Calculated properties

crystal, symmetry, case, method, remark, result, expt.
LiNb4O6, Pmmm, -, r2SCAN, -, cell parameter a 4.118 Å; b 4.157 Å; c lattice constant 8.240 Å, -
CuF3, "P6322, hexagonal", -, r2SCAN, -, cell parameter a 4.692 Å; c lattice constant 4.451 Å, -
GaPd2Sr, "Pmmn, orthorhombic", -, r2SCAN, -, cell parameter a 4.333 Å; b 6.870 Å; c lattice constant 5.892 Å; density 7.009 g/cm³; ⟨dNN⟩ 2.718 Å; mean nearest-neighbour (NN) distance of gallium for a coordination number of 6 2.574 Å, -
PtLa2As2, "P63/mmc, hexagonal", "point defect P_As (6-fold site), substituted fraction x = 1/12", r2SCAN, -, cell parameter a 4.371 Å; c lattice constant 15.32 Å; mean dopant–neighbour distance over the 6 closest atoms 3.064 Å; per-atom volume change ΔV/V0 -0.432 %, -
HgK2Cs2As2, "R-3m, rhombohedral", -, r2SCAN, -, cell parameter a 5.902 Å; c lattice constant 30.13 Å, -
RhIr6Ti, "Fm-3m, cubic", -, r2SCAN, -, cell parameter a 7.684 Å, -
NbAlO4, "P2, monoclinic", "point defect F_O (site 4 of 6), substituted fraction x = 1/24", r2SCAN, -, cell parameter a 5.954 Å; b 5.395 Å; c lattice constant 9.678 Å; mean dopant–neighbour distance over the 2 closest atoms 1.941 Å; per-atom volume change ΔV/V0 2.273 %, -
Rb2LiIrH6, P-3m1, -, HSE06, -, cell parameter a 6.001 Å; c lattice constant 4.947 Å; density 4.049 g/cm³; ⟨dNN⟩ 1.974 Å; shortest interatomic distance 1.681 Å, -
Ta2HfSi2, "P4/mbm, tetragonal", -, r2SCAN, -, cell parameter a 6.823 Å; c lattice constant 3.483 Å; density 12.22 g/cm³; ⟨dNN⟩ 2.558 Å; mean nearest-neighbour (NN) distance of silicon for a coordination number of 9 2.645 Å, -
Co5RuTa2, "Cmmm, orthorhombic", "point defect W_Ta, substituted fraction x = 1/8", r2SCAN, -, cell parameter a 7.290 Å; b 7.318 Å; c lattice constant 3.642 Å; mean dopant–neighbour distance over the 12 closest atoms 2.553 Å; per-atom volume change ΔV/V0 -0.437 %, -
ordered Si0.5Ge0.375Sn0.125, "Pmm2, orthorhombic", -, r2SCAN, -, cell parameter a 4.002 Å; b 8.016 Å; c lattice constant 5.655 Å, -
thortveitite-type Sc2Ge2O7, -, "point defect Se_O (site 2 of 3), substituted fraction x = 1/21", HSE06, -, cell parameter a 6.441 Å; b 8.835 Å; c lattice constant 5.015 Å; average distance from the dopant site to its nearest neighbor 2.213 Å; per-atom volume change ΔV/V0 2.497 %, -
Sr2TiO3F2, P4/nmm, "V substituting for Ti, 12.5% V", HSE06, -, cell parameter a 3.773 Å; c lattice constant 15.73 Å; mean dopant–neighbour distance over the 5 closest atoms 1.889 Å; per-atom volume change ΔV/V0 -0.367 %, -
Al2TiCl8, "C2/c, monoclinic", "point defect Ta_Ti, substituted fraction x = 1/4", r2SCAN+D3(BJ), -, cell parameter a 17.02 Å; b 7.508 Å; c lattice constant 11.77 Å; mean dopant–neighbour distance over the 6 closest atoms 2.557 Å; per-atom volume change ΔV/V0 -0.204 %, -
β-NiC2O4, -, -, r2SCAN, not the ground state, cell parameter a 5.294 Å; b 4.966 Å; c lattice constant 5.995 Å, "b = 5.168 Å (X-ray powder diffraction refinement, on the paper's own axes)"
211 MAX phase AlNb2C, -, "point defect Sn_Al, x_Sn = 12.5%", r2SCAN, -, cell parameter a 3.117 Å; c lattice constant 13.98 Å; mean dopant–neighbour distance over the 12 closest atoms 3.015 Å; per-atom volume change ΔV/V0 1.110 %, -
WCa2SrN4, "Pmn21, orthorhombic", "point defect Ag_Sr, substituted fraction x = 1/4", r2SCAN, -, cell parameter a 7.715 Å; b 6.357 Å; c lattice constant 5.608 Å; mean dopant–neighbour distance over the 5 closest atoms 2.585 Å; per-atom volume change ΔV/V0 -1.854 %, -
Fe2Ge, I4/mmm, -, r2SCAN, -, cell parameter a 3.132 Å; c lattice constant 7.768 Å; density 8.031 g/cm³; ⟨dNN⟩ 2.548 Å; shortest interatomic distance 2.541 Å, -
In3Zr5, -, "(110) slab, ~8 Å thick ({101} of the parent tetragonal lattice)", PBEsol, -, cell parameter a 5.246 Å; b 12.91 Å; ⟨dNN⟩ 3.010 Å; vertical distance between the top and bottom atoms 5.351 Å, -
ordered Sn0.25Ge0.75S0.25Te0.75, "Pm, monoclinic", "point defect Sb_Te (next to 6 Ge), substituted fraction x = 1/12", r2SCAN, -, cell parameter a 4.525 Å; b 8.188 Å; c lattice constant 6.060 Å; mean dopant–neighbour distance over the 6 closest atoms 2.999 Å; per-atom volume change ΔV/V0 -0.543 %, -
GeAs2Te4, "R-3m, rhombohedral", "point defect Au_As, substituted fraction x = 1/8", rev-vdW-DF2, -, cell parameter a 4.118 Å; c lattice constant 38.93 Å; mean dopant–neighbour distance over the 6 closest atoms 2.913 Å; per-atom volume change ΔV/V0 -2.051 %, -
Ga2CuTe4, "P-42m, tetragonal", -, r2SCAN, -, cell parameter a 5.755 Å; c lattice constant 6.243 Å, -
AuCu3-type Al3U, -, -, PBEsol, not the ground state, cell parameter a 4.217 Å, a = 4.287 Å (cubic)
NbSr3LiO6, "R-3c, rhombohedral", "point defect Pt_Li, substituted fraction x = 1/4", r2SCAN, -, cell parameter a 9.823 Å; c lattice constant 11.29 Å; mean dopant–neighbour distance over the 6 closest atoms 2.505 Å; per-atom volume change ΔV/V0 1.742 %, -
Nb3Sb, "Pm-3n, cubic", -, r2SCAN, -, cell parameter a 5.278 Å, a = 5.26 Å (A15)
La3Y5S8, R-3m, -, r2SCAN, -, cell parameter a 7.975 Å; c lattice constant 19.80 Å, -
Ge3Te4, "R-3m, rhombohedral", -, r2SCAN+rVV10, "doubtful: the k-mesh, or the interpolation on it, may be too coarse", cell parameter a 4.090 Å; c lattice constant 39.14 Å, -
L12 Pt3Cr, -, "point defect Pd_Cr, x_Pd = 25%", r2SCAN, -, cell parameter a 3.907 Å; mean dopant–neighbour distance over the 12 closest atoms 2.781 Å; per-atom volume change ΔV/V0 0.846 %, -
orthorhombic WP2, -, "point defect Pb_W, substituted fraction x = 1/12", r2SCAN, -, cell parameter a 3.243 Å; b 11.27 Å; c lattice constant 5.029 Å; mean dopant–neighbour distance over the 7 closest atoms 2.741 Å; per-atom volume change ΔV/V0 3.545 %, -
wolframite-type NbScO4, "P2/c, monoclinic", "point defect La_Sc, substituted fraction x = 1/4", r2SCAN, -, cell parameter a 4.937 Å; b 5.682 Å; c lattice constant 5.207 Å; mean dopant–neighbour distance over the 6 closest atoms 2.388 Å; per-atom volume change ΔV/V0 4.429 %, -
trirutile Ta2ZnO6, -, "point defect Ca_Ta, substituted fraction x = 1/8", r2SCAN, -, cell parameter a 4.760 Å; c lattice constant 9.380 Å; mean dopant–neighbour distance over the 6 closest atoms 2.272 Å; per-atom volume change ΔV/V0 2.458 %, -
Ga4NP2As, "P-4m2, tetragonal", "point defect Si_As, substituted fraction x = 1/4", r2SCAN, -, cell parameter a 3.718 Å; c lattice constant 10.53 Å; mean dopant–neighbour distance over the 4 closest atoms 2.370 Å; per-atom volume change ΔV/V0 -0.244 %, -